Computed values

When Ba3 Fe1 N3 (#176) is calculated with HSE06 hybrid DFT, the calculated min. direct gap is 0.43 eV. When ordered Ga0.2Al0.8As0.5P0.5 (#5) is calculated with HSE06 hybrid DFT, the calculated min. direct gap is 1.98 eV, the ρ is 3.39 g/cm³ and the formation energy ΔE_cp relative to the most competing phases is 8 meV per atom. We ran HSE06 hybrid DFT on pyrochlore Tm2Ti2O7 (remark: 4f levels left out) and found that its calculated min. direct gap is 4.52 eV. We ran r2SCAN meta-GGA on Ca1 O2 Y1 (#166) and found that its calculated min. direct gap is 0.67 eV. When O7 Si2 W1 (#90) is calculated with HSE06 hybrid DFT, the calculated min. direct gap is 4.90 eV. We ran HSE06 hybrid DFT on ordered In0.4Al0.6P (#36) and found that its calculated min. direct gap is 2.57 eV. When W2TeSe3 (Cmce) is calculated with HSE06 hybrid DFT, the calculated min. direct gap is 1.57 eV. When Ba5 O14 Sc6 (#36) is calculated with HSE06 hybrid DFT, the calculated min. direct gap is 5.06 eV. We ran HSE06 hybrid DFT on Rb4Li3CuSe2S2 (P-4m2) and found that its calculated min. direct gap is 2.86 eV and its calculated band gap including spin-orbit coupling is 2.76 eV. We ran HSE06+D3 on Cd1 In2 Se4 (#166) and found that its calculated min. direct gap is 0.87 eV, its calculated band gap including spin-orbit coupling is 0.74 eV, its ρ is 5.78 g/cm³ and its formation energy ΔE_cp relative to the most competing phases is 45 meV per atom. In the lab, Cd1 In2 Se4 (pseudocubic, P-42m) shows a smallest direct gap of 1.72 eV (300 K, optical). In the lab, Cd1 In2 Se4 (tetragonal pseudocubic, P-42m) shows a density of 5.54 g/cm³. In the lab, Cd1 In2 Se4 (α, P-42m) shows a band gap of 1.55 eV (indirect, photoconductivity). When Nb1 O6 Sc1 Sr2 (#14) is calculated with HSE06 hybrid DFT, the calculated min. direct gap is 4.66 eV, the calculated band gap including spin-orbit coupling is 4.62 eV, the ρ is 5.22 g/cm³ and the formation energy ΔE_cp relative to the most competing phases is -52 meV per atom. When F1 O2 Sb1 (#15) is calculated with HSE06 hybrid DFT, the calculated min. direct gap is 3.48 eV, the calculated band gap including spin-orbit coupling is 3.35 eV, the ρ is 5.59 g/cm³ and the formation energy ΔE_cp relative to the most competing phases is 46 meV per atom. We ran HSE06 hybrid DFT on Se1 Te2 (#186) and found that its calculated min. direct gap is 0.70 eV. We ran HSE06 hybrid DFT on Ca3 Ge1 I2 (#12) and found that its calculated min. direct gap is 1.36 eV. We ran HSE06 hybrid DFT on Cs1 O4 Tc1 (#62) and found that its calculated min. direct gap is 5.06 eV. We ran HSE06 hybrid DFT on SrMgSbF (P4/nmm) and found that its calculated min. direct gap is 1.71 eV. When Ag1 O3 Sb1 (#12) is calculated with HSE06 hybrid DFT, the calculated min. direct gap is 1.74 eV and the calculated band gap including spin-orbit coupling is 1.71 eV. As measured, Ag1 O3 Sb1 (Fd-3m) has a band gap of 2.3 eV (powder, spectroscopic ellipsometry). As measured, Ag1 O3 Sb1 (phase not stated) has a band gap of 2.58 eV. When Cd1 Cu2 Ge1 S3 Te1 (#8) is calculated with HSE06 hybrid DFT, the calculated min. direct gap is 1.24 eV and the calculated band gap including spin-orbit coupling is 1.19 eV. We ran HSE06 hybrid DFT on Ba2 F7 H1 Mo2 O5 (#1) and found that its calculated min. direct gap is 5.00 eV and its calculated band gap including spin-orbit coupling is 4.99 eV. We ran HSE06 hybrid DFT on orthorhombic perovskite SrHfO3 (#62) and found that its calculated min. direct gap is 5.86 eV. When SrHfO3 (Pnma) is measured, the band gap is 6.1 eV (film, spectroscopic ellipsometry). We ran HSE06 hybrid DFT on ordered Mg0.5Cd0.5O (#33) and found that its calculated min. direct gap is 2.90 eV and its calculated band gap including spin-orbit coupling is 2.89 eV. We ran HSE06 hybrid DFT on Gd3Sb5O12 (I-43m) and found that its calculated min. direct gap is 4.27 eV. We ran HSE06 hybrid DFT on Cd1 Cu1 Li1 Se4 Si1 (#7) and found that its calculated min. direct gap is 2.44 eV and its calculated band gap including spin-orbit coupling is 2.39 eV. When Ca1 Ge2 Li4 N6 Sr2 (#8) is calculated with HSE06 hybrid DFT, the calculated min. direct gap is 3.70 eV and the calculated band gap including spin-orbit coupling is 3.62 eV. When molybdite (MoO3) is calculated with HSE06 hybrid DFT, the calculated min. direct gap is 4.32 eV. As measured, MoO3 (orthorhombic alpha-MoO3, Pnma) has a smallest direct gap of 3.2 eV (nanostructure, diffuse reflectance spectroscopy). We ran rev-vdW-DF2 on Al1 I5 Nb1 Se2 (#12) and found that its calculated min. direct gap is 1.03 eV and its calculated band gap including spin-orbit coupling is 0.93 eV. When O5 Sr2 Zn3 (#71) is calculated with HSE06 hybrid DFT, the calculated min. direct gap is 2.61 eV. When Bi2 Se3 (#186) is calculated with HSE06 hybrid DFT, the calculated min. direct gap is 0.73 eV. Experimentally, Bi2 Se3 (tetradymite, R-3m) has a band gap of 0.27 eV (298 K). We ran HSE06 hybrid DFT on Ba5 O2 Sb2 (#123) and found that its calculated min. direct gap is 0.88 eV. We ran HSE06 hybrid DFT on C7 Ge1 Si6 (#173) and found that its calculated min. direct gap is 3.67 eV and its calculated band gap including spin-orbit coupling is 3.20 eV. We ran HSE06 hybrid DFT on Nb3 O8 Rb1 (#11) and found that its calculated min. direct gap is 4.25 eV, its calculated band gap including spin-orbit coupling is 3.96 eV, its ρ is 4.34 g/cm³ and its formation energy ΔE_cp relative to the most competing phases is 24 meV per atom. When Al4 C4 Ge1 (#58) is calculated with HSE06 hybrid DFT, the calculated min. direct gap is 1.74 eV and the calculated band gap including spin-orbit coupling is 1.73 eV.